Computed values

Compound & Space group & Case & Method & Remark & Computed band gap [eV] & experimental value \\
\hline
NaScSn$_2$O$_6$ & R3, no. 146 & - & DD-r2SCANH & - & 4.88 & - \\
CaLu2O4 & Fd-3m & - & MN15 & - & 6.38 & - \\
TiRuPt2Si5 & P3m1 & +1.5% uniaxial strain along [0001] & optB86b-vdW & - & 0.00 & - \\
Sr2Cu2O5 & Pbam & -1.2% uniaxial strain along [100] & HSE06 hybrid DFT & doubtful & 0.43 & - \\
ReTe$_2$Cl$_{12}$ & P$\bar{1}$, no. 2 & +1.2% uniaxial strain along [001] & GW (G0W0@r2SCAN) & - & 2.60 & - \\
TiWPt$_2$Si$_2$ & P2$_1$/m, no. 11 & - & LAK & - & 0.00 & - \\
ZnSiO3 & Pmma & - & PBEsol+SOC & - & 2.61 & - \\
FeGe$_2$F$_6$ & P$\bar{1}$, no. 2 & - & GW (G0W0@HSE06) & - & 4.76 & - \\
AlSI & P2$_1$/m, no. 11 & - & HSE06+D3(BJ) & - & 2.24 & - \\
Rh$_7$Cd & Fm$\bar{3}$m, no. 225 & - & v2-sregTM & - & 0.00 & - \\
AgIn3As2Te2 & P-4m2 & - & optPBE-vdW & - & 0.00 & - \\
CH$_4$N$_2$Te & Pnma, no. 62 & - & B3PW91 & - & 3.99 & - \\
ZrS & P4/nmm, no. 129 & -2% uniaxial strain along [100] & DFT-LDA & - & 0.00 & unstrained ZrS (NaCl type, Fm-3m): band gap = 0 eV (a metal, no gap) \\
Co$_5$Pd$_2$Ni$_5$ & C2/m, no. 12 & -3% biaxial strain in the (010) plane & SOGGA & - & 0.00 & - \\
C26H18Se2 & P-1 & - & DD-PBE0 & - & 3.69 & - \\
half-Heusler TiNiGe & F$\bar{4}$3m, no. 216 & - & r2SCAN meta-GGA & - & 0.75 & - \\
PdNiCuIn & Pmmm, no. 47 & - & DFT-LDA & - & 0.00 & - \\
Hf$_2$ZrVN$_4$ & Pmmm, no. 47 & at 9 GPa & DFT-LDA & - & 0.00 & - \\
YTa7O19 & P-6c2 & +0.5% biaxial strain in the (0001) plane & HSE06 hybrid DFT & - & 4.82 & - \\
NiTaF$_6$ & C2/m, no. 12 & - & DFT-LDA & - & 0.00 & - \\
Tl2MnSnTe4 & I-42m & - & HSE06 hybrid DFT & - & 1.09 & - \\
Ni$_5$CuP & P4/mmm, no. 123 & on the lattice of Pt5CuP & DFT (PBEsol) & - & 0.00 & - \\
Al7As4Sb3 & R3 & - & PBEsol0 & - & 2.44 & Al7As4Sb3 (alloy, F-43m): band gap = 1.64 eV (film, photocurrent spectrum) \\
Mo$_2$CrMn$_3$ & R$\bar{3}$m, no. 166 & - & HSE12s & - & 0.00 & - \\
C$_4$H$_3$BrN$_2$ & P2$_1$/c, no. 14 & at 6 GPa & DFT-LDA & - & 2.38 & - \\
Ca$_7$Sb$_3$O$_2$ & I4/mmm, no. 139 & - & DFT-LDA & - & 0.00 & - \\
In$_2$AlPAs$_2$ & Pm, no. 6 & - & HSE06 hybrid DFT & - & 1.24 & - \\
MgAuSb & P6$_3$mc, no. 186 & - & HSE03 & - & 0.00 & - \\
Au2ZnGeS2Se2 & Fmm2, orthorhombic & - & HSE06 hybrid DFT & doubtful & 0.23 & - \\
W6PtRh & P4/mmm & at 1.5 GPa & vdW-DF3-opt1 & - & 0.00 & - \\
ordered In$_{0.875}$Ga$_{0.125}$Se$_{0.5}$S$_{0.5}$ & P3m1, no. 156 & -1.5% biaxial strain in the (0001) plane & rev-vdW-DF2 & - & 0.64 & - \\
CH$_3$Cl$_3$Sn & Pnma, no. 62 & at 2 GPa & r2SCAN0 & - & 6.18 & - \\